{"compound": "rhombohedral Na2SrPbCl6", "space_group": "R3, #146", "system": "+3.38% shear strain between [11-20] and [1-100]", "method": "DFT-LDA", "calculated lowest direct bandgap [eV]": 4.131}
{"compound": "ZnO", "space_group": "P63/m", "method": "SCAN", "calculated lowest direct bandgap [eV]": 1.317, "measured": "ZnO (wurtzite, P63mc): band gap 3.37 eV"}
{"compound": "GaAl4N5", "space_group": "I-4", "system": "at 10 GPa", "method": "hybrid DFT (HSE06)", "calculated lowest direct bandgap [eV]": 4.994}
{"compound": "MgZn2Se3", "space_group": "I-4m2", "system": "-1% biaxial strain in the (001) plane", "method": "optPBE-vdW", "calculated lowest direct bandgap [eV]": 1.508}
{"compound": "orthorhombic GaAl2BSb4", "space_group": "Amm2, #38", "method": "LAK", "remark": "doubtful: the gap is so narrow that the bands may be crossed or inverted", "calculated lowest direct bandgap [eV]": 0.118}
{"compound": "orthorhombic gallium oxide (Ga2O3)", "space_group": "Pnnm, #58", "method": "DFT (PBEsol)", "calculated lowest direct bandgap [eV]": 1.564, "measured": "Ga2O3 (β, C2/m): smallest direct gap 4.9 eV (ARPES)"}
{"compound": "trigonal LiInAs", "space_group": "P-3m1, #164", "system": "on the lattice of LiInP", "method": "DFT (PBEsol)", "remark": "doubtful: the gap is so narrow that the bands may be crossed or inverted", "calculated lowest direct bandgap [eV]": 0.411}
{"compound": "orthorhombic BeZn2S3", "space_group": "Imm2, #44", "method": "BLYP+U", "calculated lowest direct bandgap [eV]": 2.642}
{"compound": "trigonal calcium nitride (Ca3N2)", "space_group": "P-3m1, #164", "method": "DFT (r2SCAN)", "calculated lowest direct bandgap [eV]": 2.580, "measured": "Ca3N2 (α, anti-bixbyite, Ia-3): band gap 1.55 eV"}
{"compound": "orthorhombic germanium disulfide (GeS2)", "space_group": "Ibam, #72", "method": "r2SCAN+rVV10", "calculated lowest direct bandgap [eV]": 2.267}
{"compound": "B1 sodium bromide", "system": "-1% uniaxial strain along [110]", "method": "GW (G₀W₀@PBE)", "calculated lowest direct bandgap [eV]": 6.749, "measured": "unstrained NaBr (NaCl structure, Fm-3m): band gap 7.5 eV (approximate value)"}
{"compound": "orthorhombic zinc diphosphide (ZnP2)", "space_group": "Pna21, #33", "method": "hybrid DFT (HSE06)", "calculated lowest direct bandgap [eV]": 2.562, "measured": "ZnP2 (P41212): smallest direct gap 2.46 eV (optical spectra)"}
{"compound": "InAl2P3", "space_group": "I-4m2", "system": "at 8 GPa", "method": "hybrid DFT (HSE06)", "calculated lowest direct bandgap [eV]": 2.420}
{"compound": "orthorhombic Cs2Sn2Cl5I", "space_group": "Amm2, #38", "system": "-1% biaxial strain in the (001) plane", "method": "DFT (PBEsol)", "calculated lowest direct bandgap [eV]": 0.766}
{"compound": "tetragonal RbCaSb", "space_group": "P4/nmm, #129", "method": "PBEsol+D3", "calculated lowest direct bandgap [eV]": 1.788}
{"compound": "monoclinic ZrTiTe4Br4", "space_group": "C2, #5", "method": "r2SCAN+rVV10", "calculated lowest direct bandgap [eV]": 0.382}
{"compound": "Ba2SH2", "space_group": "P-3m1", "system": "at 3 GPa", "method": "DD-r2SCANH", "calculated lowest direct bandgap [eV]": 4.139}
{"compound": "tetragonal SrPbWMoO8", "space_group": "I-4, #82", "method": "DD-RSH-CAM+SOC", "calculated lowest direct bandgap [eV]": 5.801}
{"compound": "trigonal Cs4Sn3PbSb4", "space_group": "P3m1, #156", "system": "-1.6% biaxial strain in the (10-10) plane", "method": "evGW@r2SCAN", "calculated lowest direct bandgap [eV]": 0.398}
{"compound": "trigonal BaSrCa2O2Te2", "space_group": "P3m1, #156", "system": "+1.2% biaxial strain in the (0001) plane", "method": "mTASK", "calculated lowest direct bandgap [eV]": 4.867}
{"compound": "rhombohedral InAl2BP4", "space_group": "R3m, #160", "system": "on the lattice of InAl2BAs4", "method": "vdW-DF3-opt2", "remark": "doubtful: the gap is so narrow that the bands may be crossed or inverted", "calculated lowest direct bandgap [eV]": 0.131}
{"compound": "rhombohedral RaBaSe2", "space_group": "R-3m, #166", "system": "on the lattice of RaSrSe2", "method": "DFT (PBEsol)", "calculated lowest direct bandgap [eV]": 1.855}
{"compound": "cubic carbon diselenide (CSe2)", "space_group": "Pa-3, #205", "method": "DD-r2SCANH", "calculated lowest direct bandgap [eV]": 4.940}
{"compound": "tetragonal BaSrCa2As2O", "space_group": "I4mm, #107", "method": "DFT (PBEsol)", "calculated lowest direct bandgap [eV]": 0.649}
{"compound": "tetragonal AuAlSe2", "space_group": "I-42d, #122", "method": "hybrid DFT (HSE06)", "calculated lowest direct bandgap [eV]": 1.160}
{"compound": "Ba4Te3O", "space_group": "Pm-3m", "method": "HSE12", "calculated lowest direct bandgap [eV]": 2.162, "m_h* (harmonic average over directions) [mₑ]": 1.226}
{"compound": "trigonal RbPtO6Cl", "space_group": "P312, #149", "system": "+1% uniaxial strain along [0001], other dimensions held", "method": "r2SCAN0+SOC", "calculated lowest direct bandgap [eV]": 4.374}
{"compound": "trirutile magnesium tantalate", "system": "+0.8% uniaxial strain along [110]", "method": "hybrid DFT (HSE06)", "calculated lowest direct bandgap [eV]": 4.463, "E_strained − E_unstrained [meV/atom]": 0.835, "σ (uniaxial, tension positive) [GPa]": 2.920, "measured": "unstrained MgTa2O6 (P42/mnm): band gap 4.28 eV (absorption edge in optical transmission)"}
{"compound": "orthorhombic ScTaN2O", "space_group": "Pmc21, #26", "method": "hybrid DFT (HSE06)", "calculated lowest direct bandgap [eV]": 3.044}
{"compound": "triclinic In2GaAlSb3As", "space_group": "P1, #1", "system": "+2% biaxial strain in the (001) plane, other dimensions held", "method": "DFT (r2SCAN)", "calculated lowest direct bandgap [eV]": 0.219}
{"compound": "rhombohedral ordered Si0.5Ge0.5", "space_group": "R-3m, #166", "system": "+2% biaxial strain in the (11-20) plane", "method": "HLE16", "calculated lowest direct bandgap [eV]": 0.656}
{"compound": "tetragonal B3N2P", "space_group": "I-4m2, #119", "system": "at 3 GPa", "method": "hybrid DFT (HSE06)", "calculated lowest direct bandgap [eV]": 2.698}